Compound & Symmetry & Case & Theory & Volume [A^3/atom] & measured \\
\hline
NiIrRu2Si8 & R3m, No. 160 & - & SevenNet-l3i5 (machine-learned potential) & 14.7 & - \\
8H-SiC & P63mc & +0.75% biaxial strain in the (0001) plane & Tersoff (force field) & 10.5 & unstrained SiC (8-layer polytype, P63mc): volume = 10.34 Å³/atom (diffraction) \\